Calculated properties

compound & space group & system & theory & mean atomic volume [A^3/atom] & observed \\
\hline
La$_2$PtZnSi$_2$ & P-6m2 & - & GGA-PBEsol & 21.8 & - \\
La$_2$PtGa & P4/mmm & - & GGA-PBEsol & 24.6 & - \\
TaNbPd$_2$ & P4/mmm & - & TPSS & 16.1 & - \\
SnGe5 & P3m1 & at 6 GPa & SevenNet-l3i5 (machine-learned potential) & 23.4 & - \\
TeSe2 & C2/m & +1% uniaxial strain along [001] & rVV10 & 28.6 & - \\
GaAlInB$_2$N$_5$ & Cm & -1.6% (001) biaxial strain & r²SCAN & 9.2 & - \\
BaSrNb4O12 & P2/m & - & HSE & 13.6 & - \\
MgHg2ZnSeTe3 & Cm & - & r²SCAN & 31.5 & - \\
D0a NbNi$_3$ & - & - & GGA-PBEsol & 11.9 & volume 12.32 Å³/atom (diffraction) \\
Sr$_2$Ta$_2$O$_7$ & Cmcm & pressurized to 5 GPa & r2SCAN+SOC & 13.5 & Sr2Ta2O7 (Cmc21) at ambient pressure: volume 13.84 Å³/atom (diffraction) \\
La3Sc2P4As & Immm & - & GGA-PBEsol & 23.7 & - \\
B3PAsSb & P3m1 & at 2 GPa & PET-MAD-S 1.6 (machine-learned potential) & 14.2 & - \\
YPdAuAg & I-4m2 & - & r²SCAN & 18.8 & - \\
ZrRhNiZn & F-43m & - & LDA & 14.1 & - \\
CaIn4Bi2 & C2/m & - & N12 & 27.4 & - \\
ZnHg$_3$Te$_4$ & R3m & - & BEEF-vdW & 36.2 & - \\